| crystal | symmetry | functional | remark | result | experiment |
|---|---|---|---|---|---|
| Cu5Mn4F18 | C2 | r2SCAN | - | V/N 12.0 Å^3/atom | - |
| Sn | P4₃2₁2 | r2SCAN | - | V/N 31.0 Å^3/atom | Sn (I41/amd): volume = 27.06 Å³/atom (298 K, diffraction) |
| Mn₃LiAsTe₂ | P2₁/m | r2SCAN | - | V/N 25.5 Å^3/atom | - |
| Zn₃Na₂Te₄ | Ibam | HSE06 | - | theoretical minimum direct band gap 1.86 eV | - |
| Mg₂CaTeO₆ | R3 | r2SCAN+rVV10 | - | V/N 11.3 Å^3/atom | - |
| Eu₂CaLi₂F₈ | I4/mmm | r2SCAN | the magnetic order is undecided | largest local moment 6.76 μ_B; volume magnetization μ0M 0.99 T; energetic preference for ferromagnetism over the lowest-lying alternative ordering 0.0 meV per magnetic atom | - |
| Be₂CaO₃ | Cmc2₁ | r2SCAN | - | V/N 9.1 Å^3/atom | - |
| TmCu2In | Fm-3m | r2SCAN | - | V/N 17.3 Å^3/atom | volume = 17.25 Å³/atom (diffraction) |
| Ru₂Cr₂C | P3̄m1 | PBE | - | theoretical Eg 0.00 eV | - |
| FeNiCsF₆ | P4̄m2 | a test of r2SCAN+U's magnetic order (no splitting calculated) | - | HSE06-calculated average altermagnetic (AM) splitting of opposite-spin bands 0.000 eV | - |
| ReCrSr₂O₆ double perovskite | I4/m | r2SCAN+U | - | largest local moment 2.26 μ_B; volume magnetization μ0M 0.10 T; absolute value of the spin polarization at EF 100 % | saturation moment per atom = 0.086 μB (double perovskite, 4.2 K, at 5 T, 76.7% B-site order) |
| Fe₂MoNa₄As₄ | I4̄2m | r2SCAN+rVV10 | - | ρ_calc 4.41 g/cm3; cohesive energy 3.39 eV per atom | - |